Task: estimate the PBEsol result for the barium copper tin oxide BaCuSnO4 (No. 107) (at 8 GPa).
Answer: lattice parameter along the a axis 3.763 Å, c 12.69 Å, density 7.088 g/cm3 and average distance from each atom to its closest neighbor 2.075 Å

Q: What does HSE06@PBE give for ZnN4H8Br2 (No. 12) (biaxial ε∥ = +2%, (001) plane)?
A: The computed minimum vertical band gap is 5.736 eV.

Task: estimate the r2SCAN result for the scandium gallium aluminum nitride Sc3GaAlN5 (No. 107) (biaxial ε∥ = +1.5%, (001) plane).
Answer: lattice parameter along the a axis 3.158 Å, c 21.61 Å, density 4.648 g/cm3, average distance from each atom to its closest neighbor 2.104 Å, min. Al–1NN distance 2.052 Å and distance from aluminum to the furthest atom in its first coordination sphere 2.233 Å

Q: What does PBEsol give for a freestanding sheet of PtZrS2Se2 (biaxial in-plane strain ε = +0.75%)?
A: The computed energy band gap is 0.7 eV.

Q: What does BLYP give for fluorite TiO2?
A: The hole effective mass (harmonic mean over directions) is 0.584 m0.
Measurements on TiO2 (anatase, I41/amd) find a hole mass of 0.8 m_e.

Task: estimate the PET-OMat-S+D3(BJ) (machine-learned potential) result for Hf2As2S (No. 164) (remark: doubtful: the cell is unstable against strain in DFT).
Answer: elastic constant C11 90.64 GPa, elastic constant C12 0.60 GPa, elastic constant C13 0.54 GPa, elastic constant C33 -2.35 GPa and elastic constant C44 -35.89 GPa

Task: estimate the GW (G0W0@PBE) result for 2H-SiC.
Answer: computed minimum vertical band gap 4.895 eV
Experiment gives SiC (cubic, F-43m) a smallest direct gap of 6.0 eV (300 K).

Task: estimate the AM05 result for hexagonal YAlO3 (P63/mmc) (remark: doubtful: it includes the strain energy of another functional's geometry).
Answer: E − E(Pm-3m) -5.43 meV per atom

Task: estimate the PBE result for rock salt VN.
Answer: elastic constant C44 124.5 GPa, Poisson's ratio (Voigt–Reuss–Hill average) 0.285, longitudinal wave velocity of the polycrystalline aggregate 9.258 km/s, transverse elastic wave velocity in the polycrystal 5.074 km/s and elastic-constant Debye temperature TD 818.1 K
As measured, VN (Fm-3m) has a Debye temperature of 420 K (B1, calorimetric, computed per mole of metal atoms, not per mole of all atoms, low-temperature specific heat). As measured, VN (Fm-3m) has a C44 of 133 GPa (film, line-focus acoustic microscopy) and a Poisson's ratio of 0.256 (film, VRH average of measured elastic constants).

Q: What does mBJ give for the hafnium zirconium oxide Hf2Zr3O10 (No. 139) (biaxial ε∥ = +3.6%, (001) plane)?
A: The electron band mass is 1.26 m0.

Q: What does rVV10 give for a freestanding sheet of indium gallium selenide In5GaSe6 (biaxial in-plane strain ε = +1.2%)?
A: The E_vac − E_CBM is 4.8 eV.

Task: estimate the PBE result for the magnesium copper oxide Mg5CuO6 (No. 12).
Answer: average of the 6 shortest interatomic distances from the Cu site 2.158 Å

Task: estimate the MACE-MPA-0+D3(BJ) (machine-learned potential) result for Ga2In4P3Sb3 (No. 8) (biaxial ε∥ = +1.6%, (001) plane).
Answer: E(ε) − E(0) 3.348 meV per atom and mean in-plane stress σ∥ (positive = tensile) 1.195 GPa

Q: What does PET-OMat-S (machine-learned potential) give for CsCl-type AlNi (-2.4% [001] uniaxial strain, lateral dimensions fixed) (remark: without LO-TO splitting)?
A: The highest Γ-point phonon frequency is 309 cm^-1.

Task: estimate the r2SCAN result for the cobalt nickel silicide CoNiSi2 (No. 25) ([001]–[010] shear strain: +3%).
Answer: computed energy band gap 0.0 eV

Task: estimate the GFN1-xTB (tight binding) result for B2NP (P3m1) (+1% uniaxial strain along [0001]).
Answer: computed energy band gap 1.1 eV

Q: What does PBEsol give for the hafnium niobium carbide Hf5NbC6 (No. 12)?
A: The average DOS within approximately ±0.4 eV of the Fermi level is 0.189 states/eV per atom.

Task: estimate the LDA result for TaTe2 (R-3m) (+1.5% uniaxial strain along [11-20]).
Answer: average DOS within approximately ±0.2 eV of the Fermi level 0.651 states/eV per atom, Fermi velocity averaged over the Fermi surface 4.873 10⁵ m/s, E(ε) − E(0) 1.890 meV per atom and longitudinal stress in uniaxial tension (+) or compression (−) 1.577 GPa

Q: What does LDA give for the gallium aluminum nitride GaAl3N4 (No. 215) (at 4 GPa)?
A: The mean atomic volume is 10 Å^3/atom.

Task: estimate the PBEsol result for zinc blende SiGe.
Answer: bulk modulus 81 GPa

Task: estimate the rev-vdW-DF2 result for ReMoS3Se (No. 25) (biaxial ε∥ = -1.6%, (010) plane).
Answer: distance from selenium to the furthest atom in its first coordination sphere 2.547 Å and strain perpendicular to the (010) plane 1.105 %

Task: estimate the PBEsol result for SnCoNb half-Heusler (biaxial ε∥ = +1.5%, (001) plane) (remark: doubtful).
Answer: direction-averaged optical dielectric constant 24.44 and polarization-averaged long-wavelength refractive index 4.944

Q: What does PET-OMat-S+D3(BJ) (machine-learned potential) give for the indium gallium telluride InGa3Te4 (No. 156)?
A: The elastic constant C44 is 11.40 GPa and the Poisson's ratio (Voigt–Reuss–Hill average) is 0.253.

Task: estimate the PBE result for the cobalt ruthenium silicide CoRu3Si8 (No. 65).
Answer: density 5.661 g/cm3, average distance from each atom to its closest neighbor 2.378 Å, lattice parameter along the a axis 8.070 Å, b 12.35 Å, c 3.456 Å and average of the 8 shortest interatomic distances from the Ru site 2.471 Å

Q: What does PBE+U give for the thallium nickel aluminum fluoride Tl2NiAlF7 (No. 74)?
A: The largest on-site spin moment is 1.850 μ_B.

Task: estimate the HSE06 result for K2TaNbO6 (R3m) (+4.5% biaxial strain in the (0001) plane).
Answer: computed minimum vertical band gap 4.001 eV

Task: estimate the rigid-ion Morse (force field) result for cuprite Cu2O (biaxial ε∥ = +1.6%, (001) plane).
Answer: lowest optical phonon frequency at Γ (imaginary shown as negative) -51.39 cm^-1

Task: estimate the PBE result for Hf2InC MAX phase (P63/mmc) (-1.2% uniaxial strain along [1-100]).
Answer: average Poisson strain 0.238 %

Task: estimate the r²SCAN+rVV10 result for the tin platinum sulfide SnPtS4 (No. 164) (biaxial ε∥ = +1%, (0001) plane).
Answer: electron band mass 0.44 m0

Task: estimate the PBE result for lonsdaleite Ge.
Answer: elastic constant C44 35.97 GPa

Q: What does PBE give for the barium strontium titanium oxide Ba2SrTi3O9 (No. 25) (uniaxially strained by -1.2% along [001])?
A: The distance from strontium to the furthest atom in its first coordination sphere is 3.453 Å and the average Poisson strain is 0.264 %.

Q: What does PBE give for the mercury zinc sulfide Hg2ZnS3 (No. 156) (remark: doubtful: the k-mesh, or the interpolation on it, may be too coarse)?
A: The bulk modulus is 54 GPa.